Calculated properties

Crystal & Symmetry & System & Theory & Result & measured \\
\hline
PtNiGeSi & Pmn21 & +3% uniaxial strain along [010] & DFT (PBE) & electronic density of states near the Fermi level (within about 0.2 eV) 0.318 states/eV per atom; total energy per atom referenced to zero strain 3.998 meV/atom; uniaxial stress (tension positive) 2.926 GPa & - \\
Zr2Se3S & - & sheet, -1.5% biaxial strain in its plane & DFT (PBEsol) & average nearest-neighbor distance 2.597 Å; vertical height h between the lowest and highest atoms 3.249 Å; shortest bond length from Zr to its first coordination sphere 2.530 Å; longest Zr bond length in the first coordination shell 2.680 Å & - \\
vacancy-ordered double perovskite Cs2SnCl6 & Fm-3m & -3% biaxial strain in the (001) plane, other dimensions held & DFT (PBEsol) & average nearest-neighbor distance 2.691 Å; shortest bond length from Sn to its first coordination sphere 2.442 Å; longest Sn bond length in the first coordination shell 2.454 Å & - \\
rutile GeO2 & P42/mnm & +4.5% shear strain between [100] and [001] & GW (G0W0 from PBE) & theoretical lowest direct bandgap 3.040 eV & unstrained GeO2 (rutile, P42/mnm): band gap 4.6 eV (single crystal, spectroscopic ellipsometry) \\
Fe4CoPd5 & P4/mmm & - & DFT (PBEsol) & mass per unit volume 10.33 g/cm³; average nearest-neighbor distance 2.638 Å; length of lattice vector a 2.653 Å; unit-cell parameter c 18.61 Å; mean distance d_avg of the 12 nearest atoms from the Pd site 2.646 Å & - \\
Ti3NbN4 & I4/mmm & (110) biaxial strain, ε = +0.5% & DFT (PBE) & relative change in the (110) interplanar spacing -0.334 % & - \\
ZrSi4GeN8 & I-4 & +1.6% biaxial (001) strain at constant perpendicular cell length & DFT (PBE) & theoretical electronic band gap 2.0 eV & - \\
Sr2HfTiO6 & P4/mmm & (110) biaxial strain, ε = +1.5% & DFT (PBEsol) & cell volume per atom 13 Å³/atom & - \\